DFT results

Au1 Ni2 (I4/mmm, no. 139) was studied in PBEsol, where its V/N equals 12.6 A^3/atom.
rutile hafnium oxide was studied in PBEsol, where its V/N equals 12.3 A^3/atom. Measurements on HfO2 (P21/c) find a volume of 11.53 Å³/atom (diffraction).
Within PBEsol, Mo1 N8 Nb7 (Pmm2, no. 25) ((010) plane strained biaxially by +1.6%) is found to have a V/N of 10.6 A^3/atom.
Within LDA, Mg2 S1 Se1 (P-4m2, no. 115) is found to have a V/N of 23.5 A^3/atom.